Q: What does r2SCAN give for Ti2CN(010) (space group No. 65) (4.2 Å thick) (remark: doubtful)?
A: The electron work function is 3.12 eV.

Task: estimate the LDA result for the (001) surface of tetragonal LaC2 (space group I4/mmm) (6.5 Å film) (remark: doubtful).
Answer: electron work function 4.26 eV

Task: estimate the PBEsol result for ordered K0.5Li0.5NbSe2(11-20) (space group No. 164) (5.3 Å thick).
Answer: electron work function 3.92 eV

In experiments on Zr (P63/mmc), the work function is 4.05 eV (photoelectric measurement).
Task: estimate the optB88-vdW result for hexagonal close-packed Zr(0001) (12.8 Å thick).
Answer: electron work function 3.78 eV

Task: estimate the PBEsol result for a (001) film of Ag2In5 (about 7 Å thick ({210} on the underlying cubic axes), with Sn for the outermost In).
Answer: electron work function 4.05 eV

Task: estimate the LDA result for CuNi(001) (space group No. 12) (12.6 Å thick).
Answer: electron work function 4.96 eV

Task: estimate the PBEsol result for ordered W0.25Mo0.75N(11-20) (space group No. 187) (4.3 Å thick).
Answer: electron work function 4.16 eV

Task: estimate the optB88-vdW result for NbTi5(010) (space group No. 8) (7.1 Å thick).
Answer: electron work function 3.52 eV

Q: What does LDA give for SnNiCuAg(110) (space group No. 216) (6.7 Å thick)?
A: The electron work function is 4.78 eV.

When Ti (P63/mmc) is measured, the work function is 4.1 eV (polycrystal, preferred literature value).
Task: estimate the LDA result for omega-phase Ti(10-10) (9.0 Å thick).
Answer: electron work function 3.83 eV

Q: What does PBE+D3 give for CdAg2Li(110) (space group No. 225) (4.7 Å thick)?
A: The electron work function is 3.76 eV.

Q: What does PBEsol give for a (110) thin film of NiPtSi2 (film thickness ~9 Å)?
A: The electron work function is 4.91 eV.

Task: estimate the rev-vdW-DF2 result for a 2D form of SnTiS2Se2 (space group No. 8) (number of layers: 1) (remark: doubtful).
Answer: electron work function 5.87 eV

Task: estimate the optB88-vdW result for the (010) surface of Ti2HfCN2 (space group Imm2) (4.3 Å film).
Answer: electron work function 3.00 eV

Task: estimate the PBEsol result for TiLuN2(110) (space group No. 123) (8.9 Å thick).
Answer: electron work function 2.34 eV

As measured, NiSi2 (Fm-3m) has a work function of 5.03 eV.
Q: What does LDA give for NiSi2(111) (space group No. 225) (12.4 Å thick)?
A: The electron work function is 4.73 eV.